Simulation summary

| formula | space group | case | functional | remark | result | observed |
|---|---|---|---|---|---|---|
| MgBeSe2 | I-42d, No. 122 | point defect Vac_{Se} | r²SCAN with HSE06 band edges | further charges may be stable | emission linewidth at 300 K for electron capture by the +2 charge state 0.56 eV | - |
| Ce3CI5(0 1 1) surface | P-1, No. 2 | outermost layer I, subsurface I, I, Ce, Ce and CeI | DFT (r2SCAN) | - | specific surface energy 0.09 J/m2 | - |
| pyrope (Mg3Al2Si3O12) | - | point defect Vac_{Mg} | r²SCAN with HSE06 band edges | further charges may be stable | (2+/0) charge transition level above the VBM 0.34 eV; (2+/0) charge transition level below the CBM 6.71 eV; (-/2-) charge transition level above the VBM 2.27 eV; (-/2-) charge transition level below the CBM 4.78 eV | - |
| kotoite-type magnesium orthoborate | - | Sm on the Mg site, crystallographic site 4f, (x, y, z) = (0, 0.5, 0.19) | r²SCAN with HSE06 band edges | further charges may be stable; 4f levels left out | (+/-) charge transition level above the VBM 5.52 eV; (+/-) charge transition level below the CBM 1.75 eV | - |
| Sr6Pt(CN2)2N3 | P21212 | (110) surface, ending in Sr over N, Sr, N and 2 N, from the bulk band edges | DFT (r2SCAN) | - | E_vac − E_VBM 2.11 eV | - |
| Bi2MnTe4 | R-3m, No. 166 | neutral point defect Vac_{Mn}, Mn-rich limit | r²SCAN+rVV10 | - | E_f 1.48 eV | - |
| wurtzite AlN | - | point defect Gd_{Al} | r²SCAN with HSE06 band edges | - | zero-phonon line energy E_ZPL for capture of an electron by the defect with charge +1 5.03 eV; Franck–Condon relaxation energy on electron trapping by the +1 charge state 0.68 eV; mean phonon energy of the q → q − 1 electron-capture transition with q = +1 71 meV; Huang–Rhys factor S (lower bound, electron capture, q = +1) 9.6; classical barrier height Eb for radiationless electron capture at defect charge +1 6.92 eV; peak photon energy emitted if electron capture by the +1 charge state is radiative 4.35 eV | - |
| MnPt3O6(1 0 0) surface | Cmmm, No. 65 | outermost layer a half layer of O, subsurface a half layer of Pt, a half layer of O and MnPtO2, from the bulk band edges | hybrid DFT (HSE06) | - | conduction band minimum below the vacuum level 5.04 eV | - |
| MgZnSeS | R3m, No. 160 | point defect F_{S} | r²SCAN with HSE06 band edges | further charges may be stable | free-to-bound emission linewidth at 300 K (hole capture in charge state -1) 0.55 eV | - |
| Sr2TiO3F2 | P4/nmm, No. 129 | point defect Vac_{Sr}, crystallographic site 2c, frac. coords. [0.25, 0.25, 0.4] | hybrid DFT (HSE06) | - | (-/2-) charge transition level above the VBM 0.68 eV; (-/2-) charge transition level below the CBM 3.28 eV | - |
| AgCd2GaSe4 | I-42m, No. 121 | point defect Tm_{Cd} | hybrid DFT (HSE06) | 4f levels left out | (+/0) charge transition level above the VBM 1.43 eV; donor ionization energy (+/0) 0.01 eV | - |
| MgCd2ZnO4 | Imma, No. 74 | point defect Vac_{O}, 8i position, fractional coordinates 0.23, 0.25, 0.49 | DD-RSH-CAM | further charges may be stable | (2+/+) charge transition level above the VBM 2.33 eV; (2+/+) charge transition level below the CBM 0.57 eV; (+/0) charge transition level above the VBM 2.49 eV; donor ionization energy (+/0) 0.41 eV | - |
| SrAgP | P6_3/mmc, No. 194 | - | DFT (r2SCAN) | - | volume 23.3 Å3/atom | volume 23.09 Å³/atom (diffraction) |
| Ba3Rh4Ge4 | I-43m, No. 217 | neutral point defect Vac_{Ge}, Ge-rich limit | DFT (r2SCAN) | - | energy of formation with atoms fixed at their unrelaxed positions 3.12 eV; total magnetic moment change ΔM 0.0 μB | - |
| TaW7(1 0 1) surface | P4/mmm, No. 123 | outermost layer a half layer of TaW, subsurface 2 W | DFT (r2SCAN) | - | Δz of surface W (positive away from the slab center) -0.32 angstrom; Δz of surface Ta (positive away from the slab center) -0.23 angstrom | - |
| CaPt2Si2 | P4/nmm | (100) surface, ending in CaPt2Si2 over CaPt2Si2 | DFT (r2SCAN) | - | specific surface energy 1.09 J/m2 | - |
| SrSnSi3O9 | P-6c2, No. 188 | point defect Vac_{O}, 6k site at (0.42, 0.29, 0.25), growth conditions most favorable to the defect | r²SCAN with HSE06 band edges | further charges may be stable | defect formation energy with EF halfway between the VBM and CBM 2.84 eV | - |
| ScTi2(1 1 0) surface | Cmcm, No. 63 | outermost layer Ti, subsurface Sc | DFT (r2SCAN) | - | work function Φ 3.15 eV | - |
| C6H8CdI2N4 | C2/c | (100) surface, ending in H over C, from the bulk band edges | r²SCAN+rVV10 | - | conduction band minimum below the vacuum level 1.07 eV | - |
| Cu7Ag | Fm-3m | dilute Si solute | DFT (r2SCAN) | it replaces Ag | solution energy referenced to the solute chemical potential at saturation -0.37 eV; volume change -5.9 Å³ per solute atom | - |
| Ba2GeTe2S2(0 0 1) surface | P2_1/m, No. 11 | outermost layer Ba, subsurface Te and 2 S, from the bulk band edges | r²SCAN+rVV10 | - | conduction band minimum below the vacuum level 2.55 eV | - |
| Ba6Pd2Cu | C2/m | - | r²SCAN+rVV10 | - | ΔEf -0.24 eV/atom | - |
| AgSbTe2 | R-3m | (0001) surface, ending in half a plane of Ag over Te | r²SCAN+rVV10 | - | Δz of surface Ag (positive away from the slab center) -1.22 angstrom | - |
| YNiSi2 | Cmcm | (001) surface, ending in YNiSi2 over YNiSi2 | DFT (r2SCAN) | - | specific surface energy 1.47 J/m2 | - |
| HfO2 | Pca21 | Al on Hf's site next to Ta on Hf's site | PBE0 | some electrons of Al_Hf–Ta_Hf(-6) may be the host's own; Al_Hf–Ta_Hf(-6) may not be converged; some electrons of Ta_Hf(-5) may be the host's own; Ta_Hf(-5) may not be converged | complex binding energy (Al_{Hf} (q = -1) + Ta_{Hf} (q = -5) → (Al_{Hf}-Ta_{Hf}) (q = -6), positive means attraction) -0.29 eV | - |
| K3Ge(OH)S3·H2O | P-1 | N on O's site, site 2i at 0.46 0.51 0.21 | hybrid DFT (HSE06) | - | (+/-) charge transition level above the VBM 1.90 eV; (+/-) charge transition level below the CBM 2.37 eV | - |
| Zn3TeS2(1 0 1) surface | Cc, No. 9 | outermost layer Zn, subsurface ZnTeS2, from the bulk band edges | hybrid DFT (HSE06) | - | conduction band minimum below the vacuum level 3.53 eV | - |
| CaRh2Ge2 | I4/mmm | (001) surface, ending in half a plane of Ca over Ge | DFT (r2SCAN) | - | Δz of surface Ca (positive away from the slab center) -0.40 angstrom | - |
| eta-AuSn4 | Ccce, No. 68 | Ca at infinite dilution | DFT (r2SCAN) | it replaces Sn | solution energy referenced to the solute chemical potential at saturation 0.41 eV; volume change 4.2 Å³ per solute atom | - |
| BaNd2NiO5(0 1 1) surface | Immm, No. 71 | outermost layer a half layer of Ba, subsurface O, from the bulk band edges | hybrid DFT (HSE06) | 4f levels left out | E_vac − E_VBM 3.66 eV | - |
| ZnAlPSe | R3m, No. 160 | point defect Li_{Zn}, in the growth limit that most favours this defect | r²SCAN with HSE06 band edges | further charges may be stable | defect formation energy at the valence band maximum (q = 0) 1.33 eV; defect formation energy at the valence band maximum (q = -1) 1.95 eV | - |
| orthorhombic LaYO3 | Pnma | Zr on La's site | r²SCAN with HSE06 band edges | - | (2-/3-) charge transition level above the VBM 5.43 eV; (2-/3-) charge transition level below the CBM 0.88 eV | - |